With PET-OMat-S (machine-learned potential), we obtain for Ti3Sr2BaO9 [P4/mmm] (under biaxial strain of -1.6% in the (001) plane) a volume of 12.3 Å^3/atom.

With PBEsol, we obtain for CdK2Se2O6 [R-3m] (under biaxial strain of +0.5% in the (0001) plane) a volume of 16.3 Å^3/atom. Measurements on unstrained CdK2Se2O6 (R-3m) find a volume of 16.14 Å³/atom (298 K, diffraction).

Calculations on sulfur [P3221] with PBE (remark: doubtful) yield a volume of 32.3 Å^3/atom. In experiments on S (Fddd), the volume is 25.76 Å³/atom (298 K, diffraction).

Calculations on Ni2PtCo [C2/m] with PBE yield a volume of 12.3 Å^3/atom.

With rev-vdW-DF2, we obtain for BiAgNF [P3m1] a volume of 18.7 Å^3/atom.

With PBEsol, we obtain for ordered Sn0.75Si0.25O2 [C2/m] (under biaxial strain of -0.5% in the (001) plane) a volume of 11.0 Å^3/atom.

With bond-order (force field), we obtain for 2H-gallium arsenide (under an applied pressure of 0.5 GPa) a volume of 22.6 Å^3/atom. When GaAs (F-43m) at ambient pressure is measured, the volume is 22.59 Å³/atom (diffraction).

With PET-OMat-S (machine-learned potential), we obtain for CoWP [Pnma] (+2% uniaxial strain along [010]) a volume of 12.3 Å^3/atom.